MgHg₂Zn₃O₆ [No. 156] by HSE06 => volume per atom 14 Å3/atom
MgCaTe₂ [No. 123] by PET-OMAD-S (machine-learned potential) => volume per atom 29 Å3/atom
La2CuAu [Amm2] by BEEF-vdW => E_f -0.5 eV atom⁻¹
linzhiite (iron disilicide), (001) biaxial strain, ε = -0.8% by HSE06 => volume per atom 12 Å3/atom; vs measured: unstrained FeSi2 (P4/mmm): volume = 12.88 Å³/atom (diffraction)
La₂CuGe [No. 225] by mBEEF => E_f -0.5 eV atom⁻¹
B3P2Sb [P3m1], -1% biaxial strain in the (0001) plane by r²SCAN => minimum optical phonon frequency ω_min at the Γ point (imaginary modes negative) 129.4 cm^-1, lattice thermal conductivity at 300 K, averaged over x, y and z 159.6 W/(m K), κL perpendicular to c at 300 K 196.8 W/(m K), lattice thermal conductivity κL along c at 300 K 84.99 W/(m K), Tr(κL)/3 at 300 K with zero isotopic mass variance 185.1 W/(m K)
MgYAu₂Ga₂ [No. 164] by PET-OMat-S (machine-learned potential) (remark: without LO-TO splitting) => highest Γ-point phonon frequency 225 cm^-1
LiZn₂AlSe₄ [No. 82] by r²SCAN => harmonic average of the effective mass of holes over crystal directions 0.446 m_e
Au₂AgIn₂Sn [No. 115] by LDA => DOS near EF (about ±0.2 eV) 0.332 states/eV per atom
MoRu₃Al₂ [No. 123] by HSE12s => calculated band gap Eg 0.0 eV
Sc₂HfPd [No. 123] by r²SCAN => E_f -0.4 eV atom⁻¹
Sc6Bi2SbS3 [C2/m], -1.6% uniaxial strain along [010] by r²SCAN => maximum distance from Sb to its first-shell neighbors 2.917 angstrom, strain averaged over the two transverse directions 0.417 %
Ta₂V₂CN [No. 6] by GGA-PBEsol => minimum optical phonon frequency ω_min at the Γ point (imaginary modes negative) 147.8 cm^-1, λ 0.353, electron MFP at 300 K 6.243 nm
Ba₂AgO₂Cl [No. 166] by PET-MAD-S 1.6 (machine-learned potential) => lattice thermal conductivity at 300 K, averaged over x, y and z 3.054 W/(m K), κL perpendicular to c at 300 K 3.365 W/(m K), lattice thermal conductivity κL along c at 300 K 2.431 W/(m K), Tr(κL)/3 at 300 K with zero isotopic mass variance 3.072 W/(m K)
Zr₂NiAl [No. 25] by HISS => DOS near EF (about ±0.2 eV) 0.572 states/eV per atom, mean Fermi velocity ⟨vF⟩ 3.145 10⁵ m/s
Zr₂CuAs₄ [No. 115], (001) biaxial strain, ε = +1.5% by GGA-PBEsol => minimum optical phonon frequency ω_min at the Γ point (imaginary modes negative) 88.00 cm^-1